Simulation summary

CrPdAu6 (C2/m) was studied in OFR2, where its DOS within ~0.2 eV of E_F equals 0.404 states/eV per atom, its spin polarisation near the Fermi level equals 8.50 % and its highest spin magnetic moment among all atomic sites equals 3.759 Bohr magnetons.

La2FeO4 (#139) was studied in rMS-RPBEl, where its average volume per atom equals 13.8 Å^3/atom.

Within PET-OMat-S (machine-learned potential), CoIrNi4Zn2C2 (#139) is found to have an E_f of -0.06 eV atom⁻¹.

Au3Ga (#62) was studied in optB88-vdW, where its DOS within ~0.4 eV of E_F equals 0.240 states/eV per atom.

MgTaRuPt (F-43m) was studied in PBEsol, where its DOS within ~0.2 eV of E_F equals 0.782 states/eV per atom and its avg. Fermi velocity v_F equals 3.245 10⁵ m/s.

Cd6InSb (#139) was studied in OFR2, where its average volume per atom equals 23.3 Å^3/atom.

Within HSE06, Cu2GeS3 (Imm2) (+1.5% biaxial strain in the (100) plane) (remark: doubtful) is found to have a theoretical band gap of 0.75 eV. As measured, unstrained Cu2GeS3 (Cc) has a band gap of 1.65 eV (powder, 295 K, quantum-efficiency edge).

Within PET-OMat-S (machine-learned potential), Lu5BiSe4 (#71) (remark: without LO-TO splitting) is found to have an ω_max(Γ) of 184 cm^-1.

CsLiCdSe2 (#10) was studied in M05-2X, where its theoretical band gap equals 5.25 eV.

GeAs2Te4 (#166) (-1% isotropic strain within the (0001) plane) was studied in rev-vdW-DF2, where its average volume per atom equals 27.6 Å^3/atom.

Within PET-OMat-S (machine-learned potential), MgZnPb (#194) is found to have a frequency of the lowest Γ-point optical mode (negative values denote imaginary frequencies) of 22.43 cm^-1.

BiOF (#166) (shear strain of +1.5% between the [1-100] and [0001] directions) was studied in r2SCAN+D4 (remark: doubtful), where its electron effective mass m* equals 0.53 m₀.